formula & space group & system & method & remark & result & experimental value \\
\hline
Li$_{2}$SrGa$_{2}$ & No. 139 & +3% biaxial strain in the (001) plane & PBEsol & - & density of states N(E) averaged over approximately E$_{F}$ ± 0.2 eV 0.320 states/eV per atom; elastic strain energy 6.588 meV per atom; mean in-plane stress σ$_{∥}$ (positive = tensile) 1.655 GPa & - \\
bcc Fe & - & - & LAK & - & density of states N(E) averaged over approximately E$_{F}$ ± 0.2 eV 0.644 states/eV per atom; ⟨v$_{F}$⟩ 5.114 10⁵ m/s; spin polarisation near the Fermi level -67.09 %; largest local spin magnetic moment μ$_{spin}$ 2.777 μB; ħω_p (directional average) 7.465 eV; ⟨ρλ⟩ (orientational average) 6.481 10⁻¹⁶ Ω m² & ordered moment = 2.175 μB (α, for Fe, 300 K, spin moment), plasma energy = 4.09 eV (by Drude fit to optical constants) \\
TaW & No. 65 & +3% uniaxial strain along [010] & PW91 & - & density of states N(E) averaged over approximately E$_{F}$ ± 0.2 eV 0.724 states/eV per atom; ⟨v$_{F}$⟩ 6.626 10⁵ m/s & - \\
In$_{2}$B$_{2}$P$_{3}$As & No. 160 & - & r2SCAN & - & ΔH$_{f}$ 0.09 eV per atom & - \\
HfSi$_{2}$O$_{6}$ & No. 21 & +3% shear strain between [001] and [100] & PBE & - & mean NN distance 1.664 Å; shortest Hf–X distance (X in the first shell) 1.939 Å; longest Hf–neighbour distance in the first coordination sphere 1.946 Å & - \\
Zr$_{4}$TaC$_{5}$ & No. 139 & - & LDA & - & density of states N(E) averaged over approximately E$_{F}$ ± 0.2 eV 0.206 states/eV per atom & - \\
Ti$_{2}$PdNiSi$_{4}$ & No. 6 & +3.6% uniaxial strain along [001], other dimensions held & PBE & - & density of states N(E) averaged over approximately E$_{F}$ ± 0.2 eV 0.498 states/eV per atom & - \\
rocksalt ScS & - & +4.5% biaxial strain in the (111) plane & PBE & - & lattice parameter a 5.307 Å; ρ$_{calc}$ 3.440 g/cm3; mean NN distance 2.654 Å; shortest Sc–X distance (X in the first shell) 2.654 Å; longest Sc–neighbour distance in the first coordination sphere 2.654 Å; strain along the (111) plane normal -4.349 % & unstrained ScS (Fm-3m): a = 5.172 Å (300 K, powder X-ray diffraction), density = 3.66 g/cm³ (x-ray) \\
Co$_{2}$Ag$_{2}$Al$_{3}$ & No. 8 & +1% uniaxial strain along [001] & PBE & - & volume per atom 14.8 Å³ per atom & - \\
MnS & P63/mmc & - & PBE & - & volume per atom 16.1 Å³ per atom & MnS (F-43m): volume = 21.95 Å³/atom (diffraction) \\
Cs₂CdPbH₆ (cesium cadmium lead hydride) & No. 225 & - & PBEsol & - & ΔH$_{f}$ -0.01 eV per atom & - \\
InGaN2 & P-4m2 & -0.5% biaxial strain in the (001) plane & GFN1-xTB (tight binding) & - & lowest ω$_{opt}$(Γ) (< 0 if imaginary) 103.0 cm⁻¹ & - \\
Ca4CI4 & I4/mmm & - & SevenNet-0 (machine-learned potential) & - & ΔH$_{f}$ -1.06 eV per atom & - \\
La$_{2}$Ag$_{4}$SnGa & No. 166 & - & PW91 & - & density of states N(E) averaged over approximately E$_{F}$ ± 0.2 eV 0.273 states/eV per atom & - \\
CuZr & No. 8 & -1.5% biaxial strain in the (010) plane & PET-OMAD-S (machine-learned potential) & - & elastic strain energy 3.067 meV per atom; mean in-plane stress σ$_{∥}$ (positive = tensile) -1.976 GPa & - \\
Ir$_{2}$Ni$_{2}$SiGe$_{3}$ & No. 6 & at 12 GPa & PBEsol & - & calculated band-gap energy 0.00 eV & - \\
SrPbF$_{4}$ & No. 166 & -1% biaxial strain in the (0001) plane & PBE & - & calculated smallest valence-to-conduction band gap at the same k-point 5.004 eV & - \\
Cr$_{5}$Te$_{8}$ & No. 12 & - & PBE & - & density of states N(E) averaged over approximately E$_{F}$ ± 0.4 eV 0.328 states/eV per atom; spin polarisation near the Fermi level 19.38 %; largest local spin magnetic moment μ$_{spin}$ 3.311 μB & - \\
Hf3Nb5C2N6 & Amm2 & +1% biaxial strain in the (001) plane & PET-OMAD-S (machine-learned potential) & - & elastic strain energy 3.692 meV per atom; mean in-plane stress σ$_{∥}$ (positive = tensile) 5.243 GPa & - \\
Cd3In2GeO8 & Cm & +2.25% biaxial strain in the (001) plane & SevenNet-0 (machine-learned potential) & - & elastic strain energy 4.574 meV per atom; mean in-plane stress σ$_{∥}$ (positive = tensile) 1.983 GPa & - \\
Co2PdNi2 & R-3m & +2% biaxial strain in the (0001) plane & r2SCAN & - & density of states N(E) averaged over approximately E$_{F}$ ± 0.2 eV 1.132 states/eV per atom; spin polarisation near the Fermi level -76.01 %; largest local spin magnetic moment μ$_{spin}$ 2.004 μB & - \\
wurtzite MgTe & No. 186 & - & MS2 & - & G$_{VRH}$ 13.26 GPa; polycrystalline Young's modulus (Hill) 35.65 GPa; single-crystal elastic constant C11 57.01 GPa; single-crystal elastic constant C12 31.11 GPa; single-crystal elastic constant C13 25.80 GPa & - \\
ZnHfO$_{3}$ & No. 161 & - & PBE & - & ΔH$_{f}$ -2.65 eV per atom & - \\
wurtzite AlAs & P63mc & - & CHGNet 0.3.0 (machine-learned potential) & - & volume per atom 23.5 Å³ per atom & AlAs (F-43m): volume = 22.67 Å³/atom (diffraction) \\
InGa$_{3}$Sb$_{4}$ & No. 115 & - & PBEsol & - & G$_{VRH}$ 25.84 GPa; polycrystalline Young's modulus (Hill) 65.83 GPa; single-crystal elastic constant C11 85.83 GPa; single-crystal elastic constant C12 23.38 GPa; single-crystal elastic constant C13 36.23 GPa; single-crystal elastic constant C33 73.54 GPa & - \\
BiSbS$_{3}$ & - & ultrathin sheet & PET-MAD-S 1.6 (machine-learned potential) & - & ΔH$_{f}$ -0.32 eV per atom & - \\
PbGe & F-43m & - & PBE & - & lattice parameter a 6.429 Å; ρ$_{calc}$ 6.995 g/cm3; mean NN distance 2.784 Å & - \\
ZnTa$_{2}$O$_{6}$ & No. 136 & - & r2SCAN & - & directional harmonic mean hole mass ⟨1/m$_{h}$*⟩⁻¹ 1.860 m_e & - \\
MoAg & No. 65 & -1.6% biaxial strain in the (001) plane & PBEsol & - & density of states N(E) averaged over approximately E$_{F}$ ± 0.2 eV 0.639 states/eV per atom; ⟨v$_{F}$⟩ 5.728 10⁵ m/s; elastic strain energy 10.32 meV per atom; mean in-plane stress σ$_{∥}$ (positive = tensile) -6.681 GPa & - \\
SrCd$_{2}$Sb$_{2}$ & No. 164 & - & PW91 & doubtful & density of states N(E) averaged over approximately E$_{F}$ ± 0.2 eV 0.032 states/eV per atom & - \\
CuCo$_{7}$ & No. 123 & -1% biaxial strain in the (001) plane & MEAM (force field) & - & elastic strain energy 1.825 meV per atom; mean in-plane stress σ$_{∥}$ (positive = tensile) -2.632 GPa & - \\
Ge$_{2}$SiN$_{4}$ & No. 9 & +3.38% shear strain between [010] and [001] & r2SCAN & doubtful & directional harmonic mean hole mass ⟨1/m$_{h}$*⟩⁻¹ 1.374 m_e & - \\